When MgScAlO4 (magnesium scandium aluminum oxide) [R3m] is calculated with TASK, the calculated bandgap energy is 5.78 eV.

In the lab, CuInTe2 (I-42d) shows a band gap of 0.95 eV (chalcopyrite, 298 K). When CuInTe2 (copper indium telluride) [I-42d] is calculated with HSE06 with spin-orbit coupling, the calculated bandgap energy is 0.73 eV.

When Cu6TaNbS8 (copper tantalum niobium sulfide) [P-4m2] is calculated with hybrid DFT (HSE06), the calculated bandgap energy is 2.68 eV.

Measurements on YPO4 (I41/amd) find an optical gap of 8.55 eV (powder, 7 K, exciton peak in VUV luminescence excitation spectrum). When monazite-type YPO4 is calculated with DFT (r2SCAN), the calculated bandgap energy is 6.39 eV.

When CaGa4O7 (calcium gallium oxide) [C2/c] is calculated with DD-r2SCANH with spin-orbit coupling, the calculated bandgap energy is 6.17 eV.

We ran DD-RSH-CAM with spin-orbit coupling on Cs2Sn2O3 (cesium tin oxide) [I213] and found that its calculated bandgap energy is 2.90 eV.

When MgAg7Zn4 intermetallic [P-1] is calculated with DFT (r2SCAN), the calculated bandgap energy is 0.00 eV.

When Nb6Zn7 intermetallic [R-3m] is calculated with DFT (r2SCAN), the calculated bandgap energy is 0.00 eV.

We ran r2SCAN+rVV10 on Hg4TeSeS2 [I-4] and found that its calculated bandgap energy is 0.00 eV.

When alpha-Ga4GeO8 [C2/m] is calculated with an optimally tuned hybrid with spin-orbit coupling, the calculated bandgap energy is 5.30 eV.

We ran hybrid DFT (HSE06) on Mn5Mg4Te3O18 [P-1] and found that its calculated bandgap energy is 3.01 eV.

We ran r2SCANh on VBaTeO6 [P-31c] and found that its calculated bandgap energy is 2.36 eV.

When SbN9 [R-3] is calculated with hybrid DFT (HSE06), the calculated bandgap energy is 3.64 eV.

When KNaSe [Pnma] is calculated with DD-r2SCANH with spin-orbit coupling, the calculated bandgap energy is 4.16 eV.

When PbC2O4 [C2/c] is calculated with hybrid DFT (HSE06), the calculated bandgap energy is 4.30 eV.

Experiment gives HgTe (phase not stated) a band gap of 0.0 eV (zero-gap material). When cinnabar HgTe is calculated with DD-r2SCANH with spin-orbit coupling, the calculated bandgap energy is 0.90 eV.

We ran hybrid DFT (HSE06) on CdC4N2H4Cl2 [C2/m] and found that its calculated bandgap energy is 3.85 eV.

We ran hybrid DFT (HSE06) on MgInAlTe4 [I-4] and found that its calculated bandgap energy is 2.17 eV.

When BaCuSi (barium copper silicide) [P213] is calculated with DFT (r2SCAN), the calculated bandgap energy is 0.00 eV.

When AgCd2GaTe4 [I-42m] is calculated with hybrid DFT (HSE06), the calculated bandgap energy is 1.39 eV.

We ran hybrid DFT (HSE06) on SnAuHgCuTe4 [I-4] and found that its calculated bandgap energy is 0.00 eV.

When Cs3BS3 [P21/c] is calculated with hybrid DFT (HSE06), the calculated bandgap energy is 3.54 eV.

When Ag6GeO8S [I41/amd] is calculated with hybrid DFT (HSE06), the calculated bandgap energy is 0.88 eV.

When La4Ir2Br (lanthanum iridium bromide) [R-3m] is calculated with r2SCAN+rVV10, the calculated bandgap energy is 0.00 eV.